crystal  symmetry  system  experiment  functional  remark  result
Sn₆Ge₅Si  P3m1  -  -  MS0  -  calculated band gap 0.00 eV
BiSbSeTe₂  R3m  -  -  rVV10  -  bulk modulus 37 GPa
Hf4FeCu3  Pmmm  +2.4% biaxial strain in the (001) plane  -  PET-OMat-S (machine-learned potential)  -  elastic strain energy 11.20 meV atom⁻¹; average in-plane stress (tensile positive) 4.367 GPa
Li2HgSiSe3Te  Cm  -  -  DFT (r2SCAN)  -  average volume per atom 25.7 Å³/atom
Pd₈CoCuIn₆  I4/mmm  -  -  SevenNet-l3i5 (machine-learned potential)  without LO-TO splitting  highest Γ-point phonon frequency 177 cm^-1
In₃Ga₄AlAs₈  Pm  -  -  GW (G0W0 from r2SCAN)  -  calculated band gap 0.76 eV
SrZn₇O₈  P3m1  -  -  DFT (r2SCAN)  -  formation energy from the elements -1.77 eV atom⁻¹
SeO₂  C2/c  -  SeO2 (P42/mbc): volume 14.58 Å³/atom (139 K, diffraction)  r2SCAN+D3(BJ)  -  average volume per atom 14.7 Å³/atom
Zn₂SnGeN₄  Pmn2₁  -  -  PET-MAD-S 1.6 (machine-learned potential)  -  formation energy from the elements -0.25 eV atom⁻¹
Ta₇Cr  I4/mmm  -  -  DFT (r2SCAN)  -  average volume per atom 17.2 Å³/atom
C₁₀H₇P₃  P1̄  -  -  r2SCAN+rVV10  -  mh* (harmonic average over directions) 2.751 m_0
Sr₂GeO₂Te₂  C2/m  -  -  MACE-MPA-0 (machine-learned potential)  -  softest optical mode frequency at q = 0 (negative if unstable) -131.4 cm^-1
wurtzite-stannite Cu₂CdGeS₄  -  (010) plane strained biaxially by +1%  -  hybrid DFT (HSE06)  -  maximum first-shell S–neighbour separation r_max 2.576 Å; strain perpendicular to the (010) plane -0.878 %
C₁₀H₁₂P₂O₄  P1̄  under 0.5 GPa  -  HSE06+D3  -  average volume per atom 10.3 Å³/atom
CsNa2P  R-3m  -  -  DFT (PBEsol)  -  softest optical mode frequency at q = 0 (negative if unstable) 34.04 cm^-1
CuNbO₃  R3̄  -  -  EV93  doubtful  mh* (harmonic average over directions) 4.779 m_0
V6Ni3Pt  Amm2  -  -  vdW-DF-cx  -  near-Fermi-level density of states (DOS, window half-width ≈ 0.2 eV) 0.986 states/eV per atom
Zr5Te4  I4/m  +0.8% biaxial strain in the (001) plane  -  vdW-DF-C09  -  near-Fermi-level density of states (DOS, window half-width ≈ 0.2 eV) 0.648 states/eV per atom
C₂₆H₁₂S₈  P1̄  -  -  DD-r2SCANH  -  calculated direct band gap 2.755 eV
Ti₂RuNiBi₂  I4̄2d  -  -  BLYP  -  electron effective mass m* 0.98 m_0
SrPdBr₆  R3̄  -  -  DFT (PBEsol)  doubtful  εs 11.2
UIrGa₅  P4/mmm  -  -  DFT (LDA)  -  maximum local spin moment 1.389 μ_B
fluorite AmO₂  -  -  -  PBEsol+SOC  -  maximum local spin moment 4.843 μ_B; max. abs. orbital moment on a single atom 1.611 μ_B
InGa3N4  Pmm2  -  InGa3N4 (alloy, P63mc): band gap 2.55 eV (film, 105 nm, 295 K, optical transmission)  hybrid DFT (HSE06)  -  calculated band gap 2.04 eV